DFT results

[HSE] ZnBr3 in C2 (remark: without LO-TO splitting): top zone-centre optical mode = 221 cm-1
[GGA-PBEsol] CuAu-type CuInS2: average volume per atom = 20.8 Å³ per atom; vs observed: CuInS2 (I-42d): volume = 21.20 Å³/atom (diffraction)
[r²SCAN] Sr6S5 in C2/m: lowest zone-center optical phonon frequency (negative if imaginary) = 85.57 cm-1, direction-averaged lattice contribution to the thermal conductivity at 300 K = 5.782 W/m·K, average κL at 300 K (isotopically pure) = 5.810 W/m·K
[HSE] C54 RuAl2, -1.5% uniaxial strain along [010]: average volume per atom = 13.5 Å³ per atom
[HSE] Zr2CrN in P-3m1: net spin moment = 0.00 Bohr magnetons per atom
[DFT-LDA] ordered ScAs0.75Sb0.25 in Cmmm: calculated VBM–CBM gap = 0.00 eV
[DFT-LDA] Zn2SnPbSb4 in I-4, at 1.5 GPa: N(E) within ~0.2 eV of EF = 0.071 states/eV per atom
[r²SCAN] Zr3BC3 in P4/mmm: N(E) within ~0.2 eV of EF = 0.204 states/eV per atom